First-principles data

compound  space group  system  functional  remark  result  observed
AlB3N4  Imm2  at 1.5 GPa  GLLB-SC  doubtful  hole eff. mass (directional harmonic avg.) 1.270 m0  -
double perovskite LiLa2RuO6  -  biaxially strained by -1.5% in the (010) plane  PBE  -  hole eff. mass (directional harmonic avg.) 2.200 m0; maximum local spin moment 1.464 Bohr magnetons; strain energy per atom 3.084 meV/atom; half-trace of the in-plane stress tensor (compression negative) -2.542 GPa  unstrained LiLa2RuO6 (P21/c): ordered moment = 2.2 μB (powder, for Ru, neutron diffraction)
WMoS4  R3m  +3% biaxial strain in the (0001) plane, other dimensions held  GFN1-xTB (tight binding)  doubtful: it relaxed to a cell whose proportions differ from the given one's by over 8%  hole eff. mass (directional harmonic avg.) 0.627 m0; strain energy per atom 19.95 meV/atom; half-trace of the in-plane stress tensor (compression negative) 5.912 GPa  -
matlockite-type BaFCl  P4/nmm  under an applied pressure of 4.5 GPa  r²SCAN+D4  -  hole eff. mass (directional harmonic avg.) 1.359 m0  -
MgZnO2  Pm  -  AM05  doubtful  hole eff. mass (directional harmonic avg.) 0.789 m0  -
SnSi5  P3m1  -  r²SCAN  doubtful: the gap is so narrow that the bands may be inverted  hole eff. mass (directional harmonic avg.) 0.191 m0  -
WMo3S8  Pmm2  biaxially strained by -0.75% in the (010) plane  r²SCAN+D3(BJ)  -  hole eff. mass (directional harmonic avg.) 0.742 m0; strain energy per atom 2.009 meV/atom; half-trace of the in-plane stress tensor (compression negative) -2.271 GPa  -
Mg3Hf2O7  Cmc21  biaxially strained by +1.5% in the (001) plane  r²SCAN  -  hole eff. mass (directional harmonic avg.) 0.972 m0; strain energy per atom 4.425 meV/atom; half-trace of the in-plane stress tensor (compression negative) 4.348 GPa  -